DFT results

WC run on tetragonal Bi₂NiO₆ (P4₂/mnm, #136), spins ferromagnetic finished: net spin moment = 0.2 μ_B/atom
HSE06 run on trigonal Cd₆Cs₃Rb₃AsP₅ (P31m, #157), -1.5% uniaxial strain along [1-100] finished: mean atomic volume = 32 Å³/atom
r2SCAN run on tetragonal Mn₃Ta₅ (P4/mmm, #123), +2.25% uniaxial strain along [001] finished: electronic DOS in a window of about ±0.2 eV centered on the Fermi energy = 0.321 states/eV per atom, E(ε) − E(0) = 7.330 meV/atom, axial stress under uniaxial loading (tensile positive) = 6.714 GPa
PET-OMat-S (machine-learned potential) run on cubic Pd₇Co (Fm3̄m, #225) finished: ΔE_f = 0.0 eV per atom
SevenNet-l3i5 (machine-learned potential) run on orthorhombic Cr₂B₃ (Cmcm, #63), +1% uniaxial strain along [010] finished: mean atomic volume = 8 Å³/atom; vs experiment: unstrained Cr2B3 (Cmcm): volume = 8.10 Å³/atom (diffraction)
SCAN run on IrGa (Pnma), on the lattice of IrSi finished: electronic DOS in a window of about ±0.4 eV centered on the Fermi energy = 0.580 states/eV per atom
SevenNet-l3i5 (machine-learned potential) run on cubic RuTlNaF₆ (F4̄3m, #216) finished: mean atomic volume = 16 Å³/atom
HSE12s run on tetragonal CdGe₄Se₅ (I4/mmm, #139) finished: mean atomic volume = 22 Å³/atom
HSEsol run on cubic Au₃LaO₄ (Pm3̄n, #223) finished: electronic DOS in a window of about ±0.4 eV centered on the Fermi energy = 0.245 states/eV per atom
r²SCANh run on monoclinic Ta₂BaS₆ (C2/m, #12), +2% biaxial strain in the (100) plane finished: calculated min. direct gap = 2.167 eV
HSE06 run on trigonal FeOsBaO₆ (P3̄1m, #162) finished: calculated bandgap = 0.0 eV
r²SCAN+rVV10 run on Heusler SnCuNi₂ finished: electronic DOS in a window of about ±0.2 eV centered on the Fermi energy = 0.514 states/eV per atom, average Fermi velocity = 6.529 10⁵ m/s